compound; symmetry; system; method; remark; result; expt.
K3DySc2O6; C2/m; (131) face; r²SCAN; 4f levels left out; "semilocal electron affinity 0.02 eV; semilocal ionisation energy 4.27 eV"; -
Rb3Mg2ZnAs3; Cmme; (001) surface; r2SCAN+rVV10; -; "semilocal electron affinity 0.11 eV; semilocal ionisation energy 1.58 eV"; -
Rb2K4Mg3Si3Te6Se6; P-421m; (100) face; r2SCAN+rVV10; -; "semilocal electron affinity 3.76 eV; semilocal ionisation energy 5.57 eV"; -
In(SeO4)(OH); P21/c; (001) face; r2SCAN+rVV10; -; "semilocal electron affinity 5.10 eV; semilocal ionisation energy 8.37 eV"; -
BiO(NO3); Ibca; (001) surface; r2SCAN+rVV10; -; "semilocal electron affinity 5.83 eV; semilocal ionisation energy 8.75 eV"; -
cubic indium(III) arsenide; F-43m; (110) face; r2SCAN+rVV10; -; "semilocal electron affinity 4.75 eV; semilocal ionisation energy 5.03 eV"; electron affinity = 4.9 eV (single crystal, (110) face, photoelectric threshold minus gap), ionisation energy = 5.42 eV ((110) face)
ordered Ba0.5Sr0.5AlGeN3; Pmc21; (110) face; r²SCAN; about 1.1 eV more on a face of like energy; semilocal electron affinity 0.12 eV; -
ordered In0.5Ga1.5O3; Cm; (010) face; r2SCAN+rVV10; -; "semilocal electron affinity 5.02 eV; semilocal ionisation energy 7.35 eV"; -
La4Si2PO8Cl; P21; (100) face; r2SCAN+rVV10; -; "semilocal electron affinity 0.59 eV; semilocal ionisation energy 2.88 eV"; -
Li6MgTe4; R-3m; (01-15) face; r2SCAN+rVV10; -; "semilocal electron affinity 1.91 eV; semilocal ionisation energy 4.60 eV"; -
Cs2BeI4; Pnma; (001) surface; r2SCAN+rVV10; -; "semilocal electron affinity 1.08 eV; semilocal ionisation energy 5.66 eV"; -
RbTaNb2O8; Cmc21; (010) face; r2SCAN+rVV10; -; "semilocal electron affinity 2.22 eV; semilocal ionisation energy 5.47 eV"; -
AgMn2InTe4; I-42m; (110) face; r2SCAN+rVV10; -; "semilocal electron affinity 4.23 eV; semilocal ionisation energy 5.71 eV"; -
SrHfGe2O7; C2; (100) face; r2SCAN+rVV10; a learned potential puts a cut that couldn't be used 0.12 J/m² lower; "semilocal electron affinity 3.64 eV; semilocal ionisation energy 8.15 eV"; -
TlGa2(BO3)3; P-3c1; (10-14) face; r2SCAN+rVV10; -; "semilocal electron affinity 5.06 eV; semilocal ionisation energy 7.95 eV"; -
Gd2TiO5; C2/c; (310) face; r²SCAN; the crystal distorts in a learned potential; "semilocal electron affinity 2.65 eV; semilocal ionisation energy 6.02 eV"; -
As2Te2Se; R-3m; (0001) face; r2SCAN+rVV10; -; "semilocal electron affinity 4.26 eV; semilocal ionisation energy 4.77 eV"; -
LiCoC4O4; P-43m; (110) face; r2SCAN+rVV10; -; "semilocal electron affinity 2.11 eV; semilocal ionisation energy 6.54 eV"; -
Cr2Ge3O12; I-4; (001) face; r2SCAN+rVV10; -; "semilocal electron affinity 6.29 eV; semilocal ionisation energy 9.27 eV"; -
Rb2LiAlAs2; Pmmn; (120) surface; r2SCAN+rVV10; "about 0.5 eV less on a face of like energy; a learned potential puts a cut that couldn't be used 0.06 J/m² lower"; "semilocal electron affinity 2.16 eV; semilocal ionisation energy 2.86 eV"; -
TlGeAsO6; P2/m; (021) face; r2SCAN+rVV10; -; "semilocal electron affinity 6.93 eV; semilocal ionisation energy 8.22 eV"; -
RbLiO; Pnma; (100) face; r²SCAN; -; "semilocal electron affinity -0.19 eV; semilocal ionisation energy 2.28 eV"; -
ordered Sr0.5Ca1.5NF; R-3m; (10-116) face; r²SCAN; -; "semilocal electron affinity 0.61 eV; semilocal ionisation energy 2.77 eV"; -
CdGeN2 (cadmium germanium nitride); Pna21; (100) face; r2SCAN+rVV10; -; "semilocal electron affinity 4.53 eV; semilocal ionisation energy 5.99 eV"; -
Cd10P2O4S9F4; P-4; (001) face; r2SCAN+rVV10; the crystal distorts in a learned potential; "semilocal electron affinity 5.56 eV; semilocal ionisation energy 7.21 eV"; -
Ga2S3 (gallium sesquisulfide); R-3m; (0001) face; r2SCAN+rVV10; the crystal distorts in a learned potential; "semilocal electron affinity 6.23 eV; semilocal ionisation energy 6.74 eV"; -
HfGeO4 (hafnium germanate); I41/a; (001) face; r2SCAN+rVV10; -; "semilocal electron affinity 3.07 eV; semilocal ionisation energy 8.09 eV"; -
Cs6Li5AlAs2Te2Se2; Ibam; (010) surface; r2SCAN+rVV10; -; "semilocal electron affinity -0.18 eV; semilocal ionisation energy 1.71 eV"; -
wurtzite beryllium telluride; -; (10-10) face; r2SCAN+rVV10; -; "semilocal electron affinity 2.82 eV; semilocal ionisation energy 5.33 eV"; -
RbKNa2Bi2Si2O7(CO3)2; P1; (001) face; r2SCAN+rVV10; -; "semilocal electron affinity 1.60 eV; semilocal ionisation energy 5.80 eV"; -
ZnGa2GeN4; I-42m; (110) face; r²SCAN; -; "semilocal electron affinity 4.05 eV; semilocal ionisation energy 6.16 eV"; -
Cs2Rb6K6Si4Te3F24; I-4m2; (001) face; r²SCAN; about 0.5 eV less on a face of like energy; "semilocal electron affinity 0.82 eV; semilocal ionisation energy 3.52 eV"; -